{"formula": "CaYAlO4", "sg": "I4mm", "xc": "r²SCAN", "computed bandgap [eV]": 4.1}
{"formula": "rhombohedral Ti8C3N4", "sg": "R-3m", "case": "spin-orbit: if heavy", "xc": "isotropic Eliashberg theory in r2SCAN", "superconducting transition temperature from isotropic Eliashberg theory [K]": 0.0}
{"formula": "calcite-type CrBO3", "xc": "r²SCAN", "atomic volume [A^3/atom]": 9, "expt.": "volume = 8.59 Å³/atom (diffraction)"}
{"formula": "tetragonal Zn4RbP3", "sg": "P4/mmm", "xc": "Boltzmann equation in r2SCAN+rVV10", "ratio of coherence conductivity κc to total lattice thermal conductivity κL at 300 K (BTE with the r2SCAN functional) [%]": 6.84, "max/min LTC anisotropy at 300 K (DFT-r2SCAN + BTE)": 2.77, "lattice contribution to the thermal conductivity along the least conducting axis at 300 K, calculated by solving the BTE with the r²SCAN functional [W/(m K)]": 1.11, "mean relative phonon linewidth at 300 K (BTE, r2SCAN) [%]": 4.42, "r2SCAN BTE lattice thermal conductivity at 300 K, averaged over x, y and z [W/(m K)]": 2.43}
{"formula": "tetragonal Sn2BeMgP4", "sg": "I-4", "xc": "AMSET without the carriers' screening of phonons (r2SCAN's bands fitted to HSE06's, with spin-orbit coupling)", "μe (AMSET, 600 K) [cm2/V·s]": 85, "n-type Seebeck coefficient S (10¹⁹ cm⁻³, 600 K, AMSET) [μV/K]": -394, "AMSET electron mobility along the second-best axis at 600 K [cm2/V·s]": 106, "intrinsic electron–polar-phonon scattering rate at 600 K [per ps]": 44.6, "polar optical phonon (POP) fraction of intrinsic electron scattering at 600 K [%]": 91, "n-type power factor anisotropy at 600 K (AMSET, best-axis peak over worst-axis value at the same doping)": 3.7}
{"formula": "triclinic Nb6Sr14O29", "sg": "P1", "case": "(010)-oriented surface", "xc": "r2SCAN+rVV10", "γ_surf [J/m2]": 1.1}
{"formula": "orthorhombic In5P3S3", "sg": "Pmm2", "xc": "HSE", "computed lowest direct bandgap [eV]": 1.70}
{"formula": "cubic InY3N", "sg": "Pm-3m", "xc": "linear response in r2SCAN", "electron-phonon coupling strength from r²SCAN with any correction for spin-orbit interaction": 0.21}